Simulation summary

formula, space group, case, functional, result, experimental value
ZrTaTi2Ge2, P4mm, -, PET-OMat-S (machine-learned potential), compression modulus 141 GPa, -
Cs1 Sc1 Te2, "R-3m, no. 166", -, DFT (LDA), softest optical mode frequency at q = 0 (negative if unstable) 58.84 cm^-1, -
ZrTiB4, Immm, -, DFT-r2SCAN, intrinsic resistivity at 300 K 6.2 μΩ cm, -
BaSr2MgO, P4/mmm, -, DFT-PBEsol, compression modulus 32 GPa, -
BaLaAgS3, Cmcm, +3% uniaxial strain along [001], DFT-PBEsol, calculated minimum direct band gap 2.009 eV, -
Ba1 Ga4 Ge3, "P4/mmm, no. 123", -, DFT-PBEsol, average DOS within approximately ±0.2 eV of the Fermi level 0.340 states/eV per atom, -
A15 V3Sn, -, -, DFT-PBEsol, cell volume per atom 14.7 Å³ per atom, volume 15.39 Å³/atom (diffraction)
Bi2 Cs1 In5, "P3m1, no. 156", -, PET-MAD-S 1.6 (machine-learned potential), cell volume per atom 36.7 Å³ per atom, -
Fe1 Pd1 Pt1 Ta1, "I-4m2, no. 119", -, mBEEF, net spin moment 0.51 μ_B/atom, -
Ba1 S2 Zn1, "R-3m, no. 166", -, PET-OMat-S (machine-learned potential), isotropic shear modulus μ (Hill approximation) 5.04 GPa; VRH-averaged elastic modulus E 14.17 GPa; C11 31.05 GPa; C12 16.68 GPa; C13 21.89 GPa; C33 60.11 GPa, -
HfZr2S2Se4, P3m1, -0.75% biaxial strain in the (0001) plane, r2SCAN+D3(BJ), E(ε) − E(0) 1.309 meV atom⁻¹; direction-averaged in-plane stress σ_ip (positive for tension) -1.162 GPa, -
ordered Mg0.4Cd0.4Zn0.2Te, "R3m, no. 160", -, PET-OMat-S (machine-learned potential), cell volume per atom 34.2 Å³ per atom, -
Mo1 Si4 Ti3, "Pmm2, no. 25", -, DFT (LDA), average DOS within approximately ±0.2 eV of the Fermi level 0.532 states/eV per atom, -
Mn1 Ni4 Pt1, "Cmmm, no. 65", uniaxial strain ∥ [100]: -1.5%, SevenNet-l3i5 (machine-learned potential), softest optical mode frequency at q = 0 (negative if unstable) 115.2 cm^-1, -
Z phase (TaCrN), -, "biaxial ε_∥ = -0.5%, (100) plane", DFT-PBEsol, calculated energy band gap 0.00 eV, -
Al2 Ga2 N5 Y1, "R3m, no. 160", -, DFT-HSE06, calculated energy band gap 3.14 eV, -
Au4SnGe3As4, P1, -, DFT-r2SCAN, average distance from Ge to its 4 nearest neighbors 2.501 angstrom, -
ordered LiMgSb0.5As0.5, "P4mm, no. 99", -, PBEsol+D3, cell volume per atom 21.3 Å³ per atom, -
ScPbIO6, P312, -, HISS, softest optical mode frequency at q = 0 (negative if unstable) 75.28 cm^-1, -
2H-SiC, -, uniaxial strain ∥ [11-20]: +1%, DFT-HSE06, calculated minimum direct band gap 4.999 eV, "unstrained SiC (3C, F-43m): smallest direct gap 6.0 eV (298 K)"
In2 S1 Se2, "R-3m, no. 166", -, DD-RSH-CAM, calculated energy band gap 1.18 eV, -
tulameenite (FePt2Cu), -, -, optB88-vdW, average DOS within approximately ±0.2 eV of the Fermi level 0.655 states/eV per atom; Fermi velocity averaged over the Fermi surface 4.934 10⁵ m/s; spin polarization near E_F -29.17 %; largest local spin magnetic moment μ_spin 2.926 Bohr magnetons, -
Mg2Sc2Cd3Zn, P-4m2, -, DFT-HSE06, average DOS within approximately ±0.2 eV of the Fermi level 0.324 states/eV per atom, -
Bi1 Ca3 N1, "P63/mmc, no. 194", -, DFT-r2SCAN, softest optical mode frequency at q = 0 (negative if unstable) 51.31 cm^-1, -